V$_2$C (vanadium hemicarbide) (space group P$\bar{3}$m1, trigonal); r²SCAN+D4, with independent particles; film's extinction coefficient k at 248 nm 2.46; film's refractive index n at 248 nm 1.64
La$_3$GdO (space group Pm$\bar{3}$m, cubic); r2SCAN; largest atomic moment 7.86 μB; magnetisation 0.00 T; size of the spin polarisation at Fermi level 0.00 %; lead of parallel spins over the best other order -133 meV per magnetic atom
MnFe$_2$Ge$_3$(001) (space group Cmmm, orthorhombic); r2SCAN; work function 5.00 eV
Zn$_2$AlO$_2$N (space group Pca2$_1$, orthorhombic); r2SCAN; bulk modulus 167 GPa
MgZnO2 (space group Pmc21); HSE06; computed band gap 3.84 eV; vs observed: MgZnO2 (alloy, P63mc): band gap = 4.5 eV (film)
LaIrCu (space group Imma, orthorhombic); phonons alone in r²SCAN, at 300 K; mean free path of electrons at 300 K in r2SCAN 4.7 nm
La$_2$O$_2$Te (lanthanum oxytelluride) (space group I4/mmm, tetragonal); HSE06; computed least direct gap 3.08 eV
stannite Cu2HgGeS4 (space group I-42m); AMSET without the carriers' screening of phonons (r²SCAN's bands fitted to HSE06's, with spin-orbit coupling); mobility of electrons at 600 K by AMSET 148 cm²/(V s); peak power factor with electrons at 600 K by AMSET 5.8 μW/(cm K²); Seebeck coefficient with 10¹⁹ electrons per cm³ at 600 K by AMSET -173 μV/K; peak figure of merit with electrons at 600 K for an assumed lattice 0.28; mobility of electrons at 600 K by AMSET along the second-best axis 148 cm²/(V s); rate at which polar phonons scatter electrons in the pure crystal at 600 K 60.3 per ps
InSbTe$_3$(001) (space group P2$_1$/m, monoclinic); r²SCAN+rVV10; surface energy 0.15 J/m2
In$_2$C$_4$As$_2$N$_2$H$_{16}$S$_7$ (space group C2/c, monoclinic); r²SCAN+rVV10; volume 13.8 Å³/atom
ZrTiIr (space group Imma, orthorhombic); r2SCAN; shear modulus 83 GPa; Young's modulus 216 GPa
In$_2$SiO$_5$ (space group C2/c, monoclinic); HSE06; static permittivity 10.8
Ba$_2$HfTiO$_6$ (space group P4/mmm, tetragonal), gap: HSE06, wavelength: 193, thickness: 500; r²SCAN with independent particles and HSE06's gap, where absorption reaches 1 per μm (remark: by direct transitions alone, 0.16 eV above the indirect gap); photon energy at which absorption reaches 1 per μm 4.02 eV
Bi(HSeO$_3$)(SeO$_3$) (space group Cc, monoclinic); r2SCAN; electronic permittivity by r2SCAN 3.72
SrNi$_3$Ga$_2$ (space group P6/mmm, hexagonal); r2SCAN; resistivity at 300 K of a square wire 8 nm wide in r2SCAN, with any correction for spin-orbit coupling 9.9 μΩ cm; Drude lifetime of the electrons at 300 K in r2SCAN, with any correction for spin-orbit coupling 19.2 fs; phonon-limited resistivity at 77 K by Ziman's formula in r2SCAN, with any correction for spin-orbit coupling 2.28 μΩ cm; plasma energy in r2SCAN, with any correction for spin-orbit coupling 4.46 eV; rise of the phonon-limited resistivity with temperature at 300 K in r2SCAN, with any correction for spin-orbit coupling 0.354 % per K; ratio of the highest to the lowest resistivity by direction in r2SCAN, with any correction for spin-orbit coupling 7.38
Li2Sn2S3 (space group C2/m); r²SCAN+rVV10; energy of formation -0.88 eV/atom
LaAuSb2 (space group P4/nmm); r²SCAN+rVV10; volume 26.1 Å³/atom; vs observed: volume = 25.66 Å³/atom (diffraction)
Ca4Ag2O7 (space group P21/c); strained cells' levels (r²SCAN, without spin-orbit coupling); holes' deformation potential 1.9 eV
InGeTe3 (space group R-3), temperature: 300; Boltzmann equation in r²SCAN+rVV10; mean lattice thermal conductivity in r2SCAN with dispersion forces at 300 K 1.8 W/(m K); lattice thermal conductivity in its worst direction at 300 K by the Boltzmann equation in r2SCAN 0.72 W/(m K); ratio of the best direction's lattice thermal conductivity to the worst's at 300 K by the Boltzmann equation in r2SCAN 3.20; mean width of the phonons, as a share of their frequency, at 300 K by the Boltzmann equation in r2SCAN 2.60 %; share of the lattice thermal conductivity that is tunnelling between modes at 300 K by the Boltzmann equation in r2SCAN 6.00 %; vs observed: thermal conductivity = 1.083 W/(m K) (polycrystal, 300 K, less the electrons' part, total conductivity less the Wiedemann-Franz electronic part)
LaHf$_2$F$_{11}$(010) (space group Ibam, orthorhombic); r²SCAN+rVV10; surface energy 0.62 J/m2
SrIr$_2$O$_6$ (space group P$\bar{3}$1m, trigonal); r²SCAN+DMFT at 600 K with no U on the anions (remark: as a metal, which may be false); weight of the conductivity under 0.5 eV by DMFT, as a share of the bands' 104 %; daylight transmittance of a 10 nm film by DMFT 87 %; solar absorptance of a metal's flat surface by DMFT 71 %; absorption coefficient at 633 nm by DMFT 5.2 per μm; reflectance at 633 nm by DMFT 7 %; paramagnet's gap in DMFT's optics 0.0 eV
Zn3InAlO6 (space group R3m); r2SCAN; lattice thermal conductivity along a at 300 K by the Boltzmann equation in r2SCAN 30.58 W/(m K); lattice thermal conductivity along b at 300 K by the Boltzmann equation in r2SCAN 30.58 W/(m K); lattice thermal conductivity along c at 300 K by the Boltzmann equation in r2SCAN 14.87 W/(m K); free path beyond which half of the heat is carried at 300 K by the Boltzmann equation in r2SCAN 127.1 nm; mean lattice thermal conductivity with one isotope of each element at 300 K by the Boltzmann equation in r2SCAN 26.54 W/(m K); share of the heat-carrying phonons' scattering that is by four-phonon collisions at 300 K by the Boltzmann equation in r2SCAN 7.0 %
zinc-blende magnesium selenide(110); r²SCAN+rVV10; ionization energy 6.47 eV
SrCaNi(PO4)2 (space group P-1); r²SCAN+U; bulk modulus 86 GPa